First-principles data

[PBEsol] delafossite GaCuO₂ (space group R3̄m), biaxial ε_∥ = +0.5%, (101̄0) plane: average volume per atom = 11.0 Å³ per atom; vs experimental value: unstrained GaCuO2 (R-3m): volume 11.32 Å³/atom (diffraction)
[PBEsol] Hf3CO2 (space group Immm), -1% biaxial strain in the (001) plane (remark: without LO-TO splitting): highest-frequency Γ mode without LO–TO splitting = 710 1/cm
[SG4] orthorhombic CuSrO₂, sheared by +2.4% between the [010] and [001] axes: calculated band gap = 0.00 eV; vs experimental value: CuSrO2 (Cmcm): optical gap 1.42 eV (roughly, for light polarised along the Cu–O chains, at 300 K, by optical absorption and photoreflectance, on a single crystal)
[PBEsol] cubic MgInPd₂ (space group Fm3̄m): electronic density of states near the Fermi level (within about 0.2 eV) = 0.378 states/eV per atom, average Fermi velocity = 9.536 10⁵ m/s, free-carrier plasma energy averaged over all directions = 7.815 eV, mean ρ_0 × λ over crystal directions = 8.241 10⁻¹⁶ Ω m²